First-principles data

Calculations on NiCuAl (space group Cm, No. 8) with PET-OMat-S (machine-learned potential) yield a bulk elastic modulus of 142 GPa.
Calculations on SiC (space group Ama2) with DFT (PBEsol) yield an a-axis length of 2.876 Å, a length of lattice vector b of 9.089 Å, a unit-cell parameter c of 6.800 Å, a crystal density of 2.996 g/cm^3, an average nearest-neighbor distance of 1.708 Å and a shortest interatomic distance of 1.535 Å. When SiC (α (hexagonal), P63mc) is measured, the density is 3.217 g/cm³.
Calculations on In6P2As3Sb (space group Cm, No. 8) with DFT (r2SCAN) yield an E_form of -0.34 eV per atom.
With PBEsol+D3, we obtain for ordered InSe0.75S0.25 (space group C2/m, No. 12) a V/N of 27.9 Å³ per atom.
Calculations on the (001) surface of Ta2NbC3 (space group I4/mmm) (20.2 Å film) with DFT (PBE) yield a calculated electronic band gap of 0.00 eV.
Calculations on CaMg3F8 (space group Immm, No. 71) with PET-MAD-S 1.6+D3(BJ) (machine-learned potential) yield a V/N of 11.9 Å³ per atom.
Calculations on Si (space group R-3m, No. 166) (under +1% of biaxial strain in the (111) plane) with DFT (PBEsol) (remark: doubtful: the k-points may have missed a band edge, or a crossing of bands) yield a calculated widest gap in the density of states around EF of 0.478 eV and a calculated electronic gap between occupied and empty levels of 0.478 eV. In the lab, unstrained Si (cubic, Fd-3m) shows a band gap of 1.12 eV (298 K).
Calculations on AlGaI6O18 (space group P3, No. 143) with HSE06@PBE yield a calculated electronic band gap of 4.91 eV.
With HSE06@PBE, we obtain for an ultrathin sheet of HfS3 (space group P21/m, No. 11) (2 layers) a calculated electronic band gap of 2.02 eV. Experiment gives bulk HfS3 (ZrSe3 type, P21/m) an optical gap of 1.95 eV (diffuse reflectance spectroscopy).
With PET-OMat-S (machine-learned potential), we obtain for TiNiSi4 (space group R-3m, No. 166) a G_VRH of 63.89 GPa, a Hill-averaged Young's modulus of 163.1 GPa, a C11 of 188.5 GPa, a C12 of 94.90 GPa, a C13 of 72.77 GPa and a C33 of 236.2 GPa.
Calculations on an ultrathin sheet of 2H-WTe2 (4 layers) with rev-vdW-DF2 yield an average nearest-neighbor distance of 2.736 Å, a vertical distance between the top and bottom atoms of 24.80 Å and a mean layer spacing of 7.051 Å.
Calculations on Hf8BN3O4 (space group R-3m, No. 166) with DFT (PBEsol) yield a N(E) within ~0.4 eV of EF of 0.327 states/eV per atom.
With DFT (PBEsol), we obtain for a (0001) slab of Ni2In3 (space group P-3m1, No. 164) (5.3 Å film) a surface formation energy of 1.18 J/m².
With PET-OMAD-S (machine-learned potential), we obtain for a (0001) slab of ordered In0.25Al0.75 (space group P63/mmc, No. 194) (5.1 Å film) a surface formation energy of 0.60 J/m².
With DFT (PBE), we obtain for neutral Si(Pt) in Pt2Si3 (space group P63/mmc, No. 194) (30-atom cell) a N(E) within ~0.4 eV of EF of 0.302 states/eV per atom.
With DFT (r2SCAN), we obtain for a (110) slab of ZrTi2N2O (space group I4mm, No. 107) (10.9 Å film) a N(E) within ~0.2 eV of EF of 0.434 states/eV per atom.
Calculations on a sheet of NbTaO4 (space group Cm) (2 layers) with DFT-LDA yield an energy of cleavage of 0.32 J/m².
With DFT (PBEsol), we obtain for the (10-10) surface of CaNi2Si (space group P63/mmc) (6.8 Å film) a work function of 3.48 eV.
With PET-OMat-S (machine-learned potential), we obtain for ordered PbSe0.8Te0.2 (space group C2/m, No. 12) a lowest optical phonon frequency at Γ (imaginary shown as negative) of 19.05 cm^-1.
With r²SCAN+D3(BJ), we obtain for GeAsSe (space group Pnna, No. 52) an a-axis length of 5.081 Å, a length of lattice vector b of 10.18 Å, a unit-cell parameter c of 11.89 Å, a crystal density of 4.892 g/cm^3, an average nearest-neighbor distance of 2.392 Å and a mean layer spacing of 5.946 Å. Experiment gives it a = 5.062, b = 10.117, c = 11.687 Å (diffraction, on the paper's own axes) and a density of 5.03 g/cm³ (X-ray density, X-ray diffraction).
Calculations on orthorhombic ZnCl2 with DFT (PBEsol) yield an a-axis length of 6.376 Å, a length of lattice vector b of 7.758 Å, a unit-cell parameter c of 6.096 Å, a crystal density of 3.002 g/cm^3, an average nearest-neighbor distance of 2.263 Å and a shortest interatomic distance of 2.262 Å. In experiments on it, a = 6.443, b = 7.693, c = 6.125 Å (X-ray diffraction, on the paper's own axes) and the density is 2.98 g/cm³ (δ, calculated from lattice parameters).
Calculations on a (11-20) slab of LaCuO3 (space group R-3c, No. 167) (5.5 Å film) with DFT (PBEsol) yield a N(E) within ~0.2 eV of EF of 0.593 states/eV per atom.
With rev-vdW-DF2, we obtain for an ultrathin sheet of brucite-type H2NiO2 (1 layer) a magnetic moment of 0.40 μ_B/atom.
With HSE06@PBE, we obtain for a (010) slab of Na3Ag2F5 (space group Immm, No. 71) (9.7 Å film) a calculated electronic band gap of 3.34 eV.
With DFT (PBEsol), we obtain for Ba2ZnPBi (space group Ima2, No. 46) a V/N of 32.1 Å³ per atom.
Calculations on the (10-10) surface of Cd5MgS5Se (space group P31m) (12.4 Å film) with r²SCAN+D3(BJ)-ATM (remark: doubtful: it includes the strain energy of another functional's geometry) yield a surface formation energy of 0.52 J/m².
With DFT-LDA, we obtain for neutral V(O) (next to 1 Ti) in Pb2ZrTiO6 (space group P4mm, No. 99) (30-atom cell, from the pure elements) (remark: doubtful: it includes the strain energy of another functional's geometry) an energy of formation of 5.38 eV.
Calculations on an ultrathin sheet of HfVS4 (space group P2/m, No. 10) (2 layers) with PBE+D3(BJ) yield an average nearest-neighbor distance of 2.414 Å, a vertical distance between the top and bottom atoms of 8.611 Å and a mean layer spacing of 5.620 Å.
Calculations on a neutral S vacancy (next to 3 Nb) in NbWS4 (space group P-6m2) (24-atom cell) with PBE+D3(BJ) yield a mean outward relaxation of the nearest neighbours around the defect of 0.122 Å and a maximum host-atom displacement of 0.270 Å.
Calculations on TiMo6 (space group C2/m, No. 12) with PET-OMat-S (machine-learned potential) yield a G_VRH of 87.73 GPa, a Hill-averaged Young's modulus of 233.1 GPa, a ν (Hill average) of 0.329, a longitudinal sound velocity vl (polycrystalline) of 6.055 km/s, a polycrystalline transverse sound velocity of 3.059 km/s and a Debye temperature from elastic constants of 407.1 K.
Calculations on In substituting for Pd in L10 ZnPd (space group P4/mmm) (1 in 16) with DFT (PBE) yield an a-axis length of 2.882 Å, a unit-cell parameter c of 3.549 Å, a ⟨dNN⟩ (dopant site, 12-fold coordination) of 2.822 Å and a relative variation of the volume per atom of 2.015 %.
Calculations on CsKSe3 (space group Cmc21) with DFT (PBE) yield a longitudinal sound velocity vl (polycrystalline) of 2.310 km/s, a polycrystalline transverse sound velocity of 1.288 km/s and a Debye temperature from elastic constants of 128.9 K.